Computed values

Crystal; Symmetry; Case; Method; Volume [Å³/atom]; observed
C1 Ca1 O3; R3m; -; r²SCAN; 11.3; C1 Ca1 O3 (R-3c): volume 12.14 Å³/atom (diffraction)
Ba2La2NiAs4; P21/m; -; r²SCAN; 29.9; -
ZrV2O6; Pca21; -; r²SCAN+U; 10.3; -
Nb6WBi intermetallic; P4/nmm; -; r²SCAN; 19.4; -
manganese vanadium oxide (Mn4VO10); P42/mnm; -; r²SCAN+U; 9.4; -
magnesium cobalt hydride (Mg2Co2H); P4/mmm; -; r²SCAN; 12.1; -
ScRuAs; P-62m; -; r²SCAN; 16.1; -
lithium scandium vanadium nitride (LiSc2VN4); P21/c; non-spin-polarized; r²SCAN; 10.2; -
CoNiPd2 intermetallic; P4/mmm; -; r²SCAN; 13.0; -
hafnium zirconium carbide (Hf6Zr2C); I4/mmm; -; r²SCAN; 20.8; -
gadolinium iridium oxide (GdIrO3); Cmcm; -; r²SCAN; 11.6; -
ZnSnP2; P-4m2; -; r²SCAN; 22.6; -
F23 Li1 O1 V6; P1; -; r²SCAN+U+rVV10; 12.1; -
Co2Pd3Zn4 intermetallic; P-3m1; -; r²SCAN; 13.3; -
CoPdSb2; P-3m1; -; r²SCAN+rVV10; 18.3; -
Cl3 Rb4 Si1; I-43m; -; r²SCAN; 36.4; -
Ba2WPN5; Pnma; -; r²SCAN; 18.6; -
FeIr2 intermetallic; P-3m1; -; r²SCAN; 13.6; -
silver nickel telluride (Ag4NiTe4); Pca21; -; r²SCAN+rVV10; 22.3; -
strontium zinc telluride (SrZnTe2); Cc; non-spin-polarized; r²SCAN; 33.2; -
copper scandium sulfide (CuScS2); P3m1; -; HSE06; 18.4; volume 18.40 Å³/atom (diffraction)
yttrium platinum selenide (Y2PtSe5); P-3; -; r²SCAN+rVV10; 26.3; -
ScFe2Sn intermetallic; I4/mmm; -; r²SCAN; 16.1; -
B1 N5 Sc4; P21/c; -; r²SCAN; 10.8; -
In3WN5; I-42d; -; r²SCAN; 16.1; -
C2 S1 Ti5; C2/m; -; r²SCAN; 13.0; -
Ag2 Hf1 O5 Si1; P21/c; -; r²SCAN; 13.1; -
V3In2Sn5 intermetallic; P6/mmm; -; r²SCAN; 27.4; -
tin oxide (Sn3O2); P4/nmm; -; r²SCAN+rVV10; 19.4; -
F27 Ge4 N1 O2 Sc4; P1; -; r²SCAN+rVV10; 11.6; -
copper nickel platinum oxide (CuNi2PtO5); C2/m; -; r²SCAN+U; 10.7; -
Co3 Fe7 Ge1 O16 Zn1; Cm; -; r²SCAN+U; 10.6; -